DFT results

vdW-DF-cx run on hcp dysprosium finished: bulk elastic modulus = 43 GPa [expt.: bulk modulus = 38.4 GPa (measurement temperature between 1 and 300 K)]
rVV10 run on triclinic copper tungstate finished: G_iso = 51.5 GPa, Young's modulus (isotropic average) = 133 GPa, Poisson coefficient ν in the isotropic approximation = 0.295, C11 = 170 GPa, C12 = 99.9 GPa, C13 = 96.7 GPa
r²SCAN run on alpha-cesium antimony chloride (space group P321) finished: cohesive energy = 2.99 eV per atom
vdW-DF2 run on vacancy-ordered double perovskite rubidium hexabromotellurate finished: volume per atom = 37.7 Å^3/atom
LDA run on Ce3Ga3Ge2O10S3 (space group P-62c) finished: theoretical VBM–CBM gap = 0.00 eV
r²SCAN run on tetragonal silver indium sulfide finished: volume per atom = 24.6 Å^3/atom [expt.: volume = 24.16 Å³/atom (diffraction)]
revPBE run on joegoldsteinite (manganese thiochromite) finished: cell length a = 10.164 Å [expt.: a = 10.07 Å (spinel)]
rVV10 run on GaBr3 (gallium tribromide) (space group P2_1/c) finished: volume per atom = 31.7 Å^3/atom [expt.: volume = 32.76 Å³/atom (diffraction)]
optB88-vdW run on half-Heusler MnIrSn finished: cell length a = 6.141 Å [expt.: a = 6.182 Å (diffraction)]
revPBE run on Dy-211 (BaDy2CuO5) finished: ε(0) = 24.5 [expt.: static permittivity = 14.9 (ceramic, microwave frequency)]
r2SCAN+D3 run on SrZrO3 (strontium zirconate) (space group Pnma) finished: volume per atom = 13.8 Å^3/atom [expt.: volume = 13.79 Å³/atom (diffraction)]
GGA-PBE run on CrB-type yttrium monosilicide finished: cell length a = 4.280 Å, b-axis lattice constant = 10.563 Å, unit cell dimension c = 3.839 Å [expt.: a = 4.25 Å (on the paper's own axes)]
CAM-B3LYP run on Cs3Cu2I5 (space group Pnma), geometry from r2SCAN plus rVV10 nonlocal correlation finished: theoretical VBM–CBM gap = 6.63 eV [expt.: optical gap = 4.1 eV (300 K, lowest peak of the photoluminescence excitation spectrum)]
B3LYP run on Tl2O3 (thallium(III) oxide) (space group Ia-3) finished: cell length a = 10.685 Å [expt.: a = 10.59 Å (D5_3 (bixbyite type), diffraction)]
rVV10 run on AuGa2 (space group Fm-3m) finished: G_iso = 13.4 GPa, Young's modulus (isotropic average) = 37.4 GPa, Poisson coefficient ν in the isotropic approximation = 0.394, C11 = 70.9 GPa, C12 = 53.1 GPa, C13 = 53.1 GPa
optB86b-vdW run on PbVO3Cl (space group Pnma) finished: cell length a = 10.073 Å, b-axis lattice constant = 5.274 Å, unit cell dimension c = 7.150 Å [expt.: a = 10.058, b = 5.289, c = 7.187 Å (single crystal, 298 K, single-crystal X-ray diffraction, on the paper's own axes)]